{"formula": "NbMoN2", "sg": "P-3m1", "case": "+2% biaxial strain in the (10-10) plane", "xc": "PET-MAD-S 1.6 (machine-learned potential)", "strain-induced change in total energy [meV/atom]": 15.24, "avg. in-plane stress (+ = tension) [GPa]": 11.86}
{"formula": "2H-indium arsenide", "xc": "DFT (PBEsol)", "Hill shear modulus [GPa]": 25.76, "Young's modulus E in the Hill approximation [GPa]": 66.93, "single-crystal elastic constant C11 [GPa]": 92.58, "single-crystal elastic constant C12 [GPa]": 41.72, "single-crystal elastic constant C13 [GPa]": 30.62, "single-crystal elastic constant C33 [GPa]": 109.1, "observed": "InAs (F-43m): shear modulus 29.5 GPa (isotropic average of measured elastic constants), Young's modulus 74 GPa"}
{"formula": "SiGe", "sg": "Pmm2", "xc": "r2SCAN meta-GGA", "cell volume per atom [Å^3/atom]": 21.4}
{"formula": "NaLaZr2O6", "sg": "P4/mmm, #123", "case": "at 2 GPa", "xc": "HSE06@PBE", "calculated minimum direct band gap [eV]": 5.252}
{"formula": "HfSi7C8", "sg": "P3m1, #156", "xc": "DFT (PBE)", "m_e* [m_e]": 0.49}
{"formula": "Ba2ZnOsO6", "sg": "Fm-3m, #225", "case": "at 3 GPa", "xc": "PET-OMat-S (machine-learned potential)", "cell volume per atom [Å^3/atom]": 13.5}
{"formula": "MgZnO2", "sg": "P3m1", "case": "+1.6% biaxial strain in the (0001) plane", "xc": "DFT (PBE)", "cell volume per atom [Å^3/atom]": 12.5}
{"formula": "cristobalite-type boron arsenate", "xc": "MACE-MPA-0 (machine-learned potential)", "lowest q = 0 optical phonon frequency ν_opt (minus sign if imaginary) [1/cm]": 183.5}